We ran r2SCAN on tetragonal Hf2ZrSr3O9 in P4/mmm, tetragonal and found that its volume per atom is 14.0 Å3/atom. We ran PBEsol on hexagonal WTaHfC in P-6m2, hexagonal and found that its volume per atom is 15.0 Å3/atom. We ran PBEsol on CuPt-ordered GaP0.5As0.5 in R3m, rhombohedral and found that its volume per atom is 21.7 Å3/atom. We ran PBEsol on monoclinic ordered SnS0.25Te0.75 in Pm, monoclinic and found that its volume per atom is 29.6 Å3/atom. When monoclinic MoW2Nb in Pm, monoclinic (at 2 GPa) is calculated with PBE, the volume per atom is 16.3 Å3/atom. When rhombohedral Zr3HfC3N in R3m, rhombohedral (+1.6% biaxial strain in the (0001) plane) is calculated with r2SCAN, the volume per atom is 13.0 Å3/atom. When orthorhombic CaSbCl in Fmmm, orthorhombic is calculated with PET-MAD-S 1.6 (machine-learned potential), the volume per atom is 27.3 Å3/atom. We ran PBE on TaW6 in Fmmm (-1% biaxial strain in the (010) plane) and found that its volume per atom is 16.2 Å3/atom. We ran r2SCAN on marcasite-type NiAs2 (-1.6% biaxial strain in the (001) plane) and found that its volume per atom is 16.0 Å3/atom. Experimentally, unstrained NiAs2 (Pnnm) has a volume of 16.29 Å³/atom (diffraction). We ran PBE on monoclinic Pt2Mn2LaAs6 in C2/c, monoclinic and found that its volume per atom is 19.2 Å3/atom. We ran r2SCAN+rVV10 on orthorhombic PbCdTi2 in Pmmm, orthorhombic (-0.75% biaxial strain in the (001) plane) and found that its volume per atom is 19.0 Å3/atom. We ran SevenNet-l3i5 (machine-learned potential) on marcasite-type RuP2 in Pnnm, orthorhombic (at 8 GPa) and found that its volume per atom is 14.2 Å3/atom. Measurements on RuP2 (Pnnm) at ambient pressure find a volume of 14.42 Å³/atom (diffraction). We ran GFN1-xTB (tight binding) on trigonal ordered NbMoS1.5Se2.5 in P3m1, trigonal and found that its volume per atom is 17.9 Å3/atom. When rhombohedral Ag3AsSe3 in R3c, rhombohedral is calculated with r2SCAN, the volume per atom is 23.9 Å3/atom. In the lab, it shows a volume of 23.06 Å³/atom (diffraction). We ran LDA on cubic MgAg in Pm-3m, cubic and found that its volume per atom is 17.0 Å3/atom. In the lab, MgAg (Pm-3m) shows a volume of 16.85 Å³/atom (diffraction). We ran PBEsol+D3(BJ) on trigonal Al5GaP3As3 in P3m1, trigonal and found that its volume per atom is 21.2 Å3/atom. We ran PBE on tetragonal ordered Mg0.6Cd0.4O in I4/mmm, tetragonal and found that its volume per atom is 11.7 Å3/atom. When orthorhombic ordered SrHf0.5Ti0.5O3 in Amm2, orthorhombic is calculated with PBEsol, the volume per atom is 12.9 Å3/atom. We ran PBE on rhombohedral Ti6ZrN7 in R-3m, rhombohedral (-0.75% uniaxial strain along [1-100]) and found that its volume per atom is 9.9 Å3/atom. We ran r2SCAN on PbZnTe2 in R-3m (at 2 GPa) and found that its volume per atom is 27.7 Å3/atom. We ran SevenNet-0 (machine-learned potential) on cubic MnTiSr2O6 in Fm-3m, cubic (remark: not the ground state) and found that its volume per atom is 11.8 Å3/atom. We ran PBE+U on trigonal Mn2Tl3Na11O9 in P3, trigonal and found that its volume per atom is 17.6 Å3/atom. We ran Stillinger-Weber (force field) on 4H-ZnS in P63mc, hexagonal (started as P63mc (form 2)) and found that its volume per atom is 19.7 Å3/atom. As measured, it has a volume of 19.81 Å³/atom (4-layer polytype, diffraction). When HfTiSe2Te2 in P3m1 (-1.5% biaxial strain in the (0001) plane) is calculated with r2SCAN+D3(BJ), the volume per atom is 25.6 Å3/atom.